Calculated properties

Within r2SCAN, Ag substituting for In in Pd7In in Fm-3m (1 in 4) is found to have an a of 7.891 Å, an average nearest-neighbor distance at the 12-coordinate dopant site of 2.793 Å and an atomic volume change ΔΩ/Ω<sub>0</sub> of -0.374 %.

trigonal HfSnSSe<sub>3</sub> in P3m1 was studied in r2SCAN+D3(BJ), where its a equals 3.750 Å and its lattice constant c equals 24.62 Å.

cubic V<sub>3</sub>W<sub>5</sub> in Im-3m was studied in r2SCAN, where its a equals 6.193 Å.

NaAg2AlF6 in R-3 was studied in r2SCAN, where its a equals 5.623 Å and its lattice constant c equals 13.55 Å.

Within r2SCAN, orthorhombic AuCu in Pmma is found to have an a of 4.524 Å, a length of lattice vector b of 2.798 Å and a lattice constant c of 4.595 Å.

A Fe atom occupying a vanadium lattice site in L12 VPd<sub>3</sub> (on 1 of 8 sublattice sites) was studied in r2SCAN, where its a equals 3.879 Å, its average nearest-neighbor distance at the 12-coordinate dopant site equals 2.748 Å and its atomic volume change ΔΩ/Ω<sub>0</sub> equals -0.095 %.

Within r2SCAN, Hf3Zr3AuSb2 in P31m is found to have an a of 7.745 Å and a lattice constant c of 3.787 Å.

In experiments on Ta3Au (Pm-3n), a = 5.22 Å (diffraction). A15 Ta<sub>3</sub>Au was studied in r2SCAN, where its a equals 5.216 Å.

tetragonal ordered Sn<sub>0.25</sub>Ge<sub>0.75</sub> in I-42d was studied in r2SCAN, where its a equals 5.910 Å, its lattice constant c equals 11.76 Å, its volumetric mass density equals 5.444 g/cm³, its mean nearest-neighbour (NN) spacing equals 2.515 Å and its minimum pair distance r<sub>min</sub> (H atoms omitted) equals 2.472 Å.

A W atom occupying a Ni lattice site in trigonal Ni<sub>2</sub>In<sub>3</sub> in P-3m1 (on 1 of 12 sublattice sites) was studied in r2SCAN, where its a equals 4.422 Å, its lattice constant c equals 5.316 Å, its average nearest-neighbor distance at the 11-coordinate dopant site equals 2.794 Å and its atomic volume change ΔΩ/Ω<sub>0</sub> equals 2.311 %.

Within r2SCAN, cubic BaSrPt in F-43m is found to have an a of 7.530 Å.

Within r2SCAN, orthorhombic LaYAuSi<sub>3</sub> in Fmmm is found to have an a of 8.211 Å, a length of lattice vector b of 8.661 Å and a lattice constant c of 14.30 Å.

Within r2SCAN, C substituting for As (next to 4 In) in In3GaPAs3 in P1 (1 in 12) is found to have an a of 4.143 Å, a length of lattice vector b of 7.217 Å, a lattice constant c of 7.199 Å, an average nearest-neighbor distance at the 4-coordinate dopant site of 2.203 Å and an atomic volume change ΔΩ/Ω<sub>0</sub> of -3.418 %.

Within r2SCAN, a Cs atom occupying a Ba lattice site in rhombohedral Ba<sub>2</sub>LaTaO<sub>6</sub> in R-3 (25% Cs doping) is found to have an a of 6.183 Å, a lattice constant c of 14.95 Å, an average nearest-neighbor distance at the 3-coordinate dopant site of 3.007 Å and an atomic volume change ΔΩ/Ω<sub>0</sub> of 1.845 %.

tetragonal LaAuBi<sub>2</sub> in P4/nmm was studied in r2SCAN, where its a equals 4.690 Å and its lattice constant c equals 10.25 Å.

Within r2SCAN, a Co atom occupying a Ti lattice site in rock-salt titanium(IV) carbide (on 1 of 16 sublattice sites) is found to have an a of 4.311 Å, an average nearest-neighbor distance at the 6-coordinate dopant site of 2.133 Å and an atomic volume change ΔΩ/Ω<sub>0</sub> of -1.171 %.

Within r2SCAN, monoclinic NaCuHf<sub>2</sub>Se<sub>5</sub> in P2<sub>1</sub>/m is found to have an a of 3.800 Å, a length of lattice vector b of 16.30 Å and a lattice constant c of 7.149 Å.

Within r2SCAN, orthorhombic TiAuZnGa in Pmmm is found to have an a of 3.888 Å, a length of lattice vector b of 3.918 Å and a lattice constant c of 4.104 Å.

Within PBEsol, tetragonal MnPd<sub>14</sub>Ga in P4/mmm is found to have an a of 5.481 Å and a lattice constant c of 7.688 Å.

A Cl atom occupying a S lattice site (site 2 of 4) in monoclinic VSn<sub>2</sub>NbS<sub>8</sub> in P2/m (on 1 of 16 sublattice sites) was studied in r2SCAN+D3(BJ), where its a equals 6.152 Å, its length of lattice vector b equals 3.570 Å, its lattice constant c equals 11.71 Å, its average nearest-neighbor distance at the 3-coordinate dopant site equals 2.661 Å and its atomic volume change ΔΩ/Ω<sub>0</sub> equals 1.642 %.

Within HSE06, orthorhombic ordered Zr<sub>0.75</sub>Ti<sub>0.25</sub>O<sub>2</sub> in Cmmm is found to have an a of 6.755 Å, a length of lattice vector b of 6.776 Å, a lattice constant c of 6.352 Å, a volumetric mass density of 5.135 g/cm³, a mean nearest-neighbour (NN) spacing of 2.019 Å and a separation of the closest pair of atoms of 1.972 Å.

Y substituting for Au in A15 V3Au in Pm-3n (1 in 8) was studied in r2SCAN, where its a equals 4.872 Å, its average nearest-neighbor distance at the 12-coordinate dopant site equals 2.819 Å and its atomic volume change ΔΩ/Ω<sub>0</sub> equals 1.973 %.

Within r2SCAN, a 2D sheet of ZrSnSe<sub>4</sub> is found to have an a of 3.811 Å, a length of lattice vector b of 5.653 Å and an out-of-plane distance between the outermost atoms of 4.377 Å.

Within PBEsol, a film with its surfaces parallel to the (101) planes of Hf<sub>3</sub>Ru<sub>2</sub>Pd (~12 Å thick ({310} of the parent cubic lattice)) is found to have an a of 3.186 Å, a length of lattice vector b of 10.51 Å, a mean nearest-neighbour (NN) spacing of 2.689 Å and an out-of-plane distance between the outermost atoms of 10.70 Å.

rhombohedral ordered In<sub>0.4</sub>Al<sub>0.6</sub>P<sub>0.8</sub>Sb<sub>0.2</sub> in R3m was studied in HSE06, where its a equals 4.083 Å, its lattice constant c equals 50.20 Å, its volumetric mass density equals 3.823 g/cm³, its mean nearest-neighbour (NN) spacing equals 2.452 Å and its separation of the closest pair of atoms equals 2.358 Å.

Within r2SCAN, an Au atom occupying a Pd lattice site (next to 10 Pd and 2 Sn) in rhombohedral Pd<sub>5</sub>Sn in R32 (on 1 of 20 sublattice sites) is found to have an a of 4.846 Å, a lattice constant c of 13.94 Å, an average nearest-neighbor distance at the 12-coordinate dopant site of 2.830 Å and an atomic volume change ΔΩ/Ω<sub>0</sub> of 0.782 %.

Within r2SCAN, NiAuSn2 in Pmmn is found to have an a of 3.920 Å, a length of lattice vector b of 4.516 Å, a lattice constant c of 9.028 Å, a volumetric mass density of 10.25 g/cm³, a mean nearest-neighbour (NN) spacing of 2.637 Å and a separation of the closest pair of atoms of 2.592 Å.

triclinic Hf<sub>2</sub>ZrTiAsS<sub>7</sub> in P1 (closely spaced impurity pair) was studied in r2SCAN+D3(BJ), where its a equals 7.242 Å, its length of lattice vector b equals 7.270 Å, its lattice constant c equals 11.73 Å and its d<sub>min</sub>(As–As) equals 2.418 Å.

Within PBEsol, tetragonal Mn<sub>2</sub>CoGe in P4/mmm is found to have an a of 3.575 Å and a lattice constant c of 3.615 Å.

Within r2SCAN, tetragonal MnPd<sub>14</sub>Ag in P4/mmm is found to have an a of 5.536 Å and a lattice constant c of 7.859 Å.

Within r2SCAN, orthorhombic YLu<sub>2</sub>TaO<sub>7</sub> in Cmcm is found to have an a of 7.335 Å, a length of lattice vector b of 10.34 Å and a lattice constant c of 7.399 Å.

IrCo3Al4 in P4/mmm was studied in PBEsol, where its a equals 4.061 Å and its lattice constant c equals 5.744 Å.